DFT results

Q: What does LDA (VWN) give for Ni2GeSi in Pmc2_1, #26?
A: The calculated electronic band gap is 0.0 eV.

Task: estimate the revPBE result for a free-standing 2D crystal of HfS2 (hafnium disulphide) (uniaxial Δa/a0 = +4%, with a the shortest lattice vector).
Answer: calculated electronic band gap 1.3 eV

Task: estimate the rSCAN result for HfWO4 in P4/mmm, #123 (+3% (110) biaxial strain).
Answer: calculated electronic band gap 0.0 eV

Task: estimate the HSE06 result for Ge7Sn in P3m1, #156 (+3% (0001) biaxial strain) (remark: doubtful: the step to a band edge, which was taken from another method's bands, may not hold here).
Answer: calculated electronic band gap 0.0 eV
When Ge7Sn (alloy, Fd-3m) is measured, the band gap is 0.49 eV (film, 4 K, photoluminescence peak).

Task: estimate the PBE result for WMoGe2Si2 in C2/m (+1.5% biaxial strain in the (010) plane).
Answer: calculated electronic band gap 0.0 eV

Q: What does LDA give for AgNCO in R3m, #160?
A: The calculated electronic band gap is 1.6 eV.

Task: estimate the B3PW91 result for SnSi3CGe3 in Cm (-1.5% biaxial strain in the (001) plane).
Answer: calculated electronic band gap 0.9 eV

Q: What does GW (G₀W₀@PBE) give for ScInGa2O6 in P-3m1, #164?
A: The calculated electronic band gap is 3.7 eV.

Q: What does HSE06+D4 give for Na2ThN2 in P-3 (at 6 GPa)?
A: The calculated electronic band gap is 3.1 eV.

Q: What does PBEsol give for Cu3VSeS3 in R3m (+0.75% biaxial strain in the (0001) plane)?
A: The calculated electronic band gap is 0.9 eV.

Task: estimate the revPBE+D3(BJ) result for Sn2S3Se in P3m1, #156 (+1.5% shear, axes [11-20] and [1-100]).
Answer: calculated electronic band gap 0.5 eV

Task: estimate the r2SCAN result for In3Ga2P3As2 in Imm2, #44 (+1.5% (010) biaxial strain).
Answer: calculated electronic band gap 0.5 eV

Task: estimate the PBEsol+SOC result for rock-salt YN in Fm-3m (remark: doubtful: the gap is so narrow that the bands may be crossed or inverted).
Answer: calculated electronic band gap 0.1 eV
As measured, YN (Fm-3m) has a band gap of 1.5 eV.

Task: estimate the PBE result for InAlAsP in P3m1.
Answer: calculated electronic band gap 1.0 eV

Q: What does PBE give for TaNbC2 in C2/m, #12?
A: The calculated electronic band gap is 0.0 eV.

Q: What does HSE06@PBE give for LiCdPO4 in I-4, #82 (+0.8% (110) biaxial strain)?
A: The calculated electronic band gap is 4.8 eV.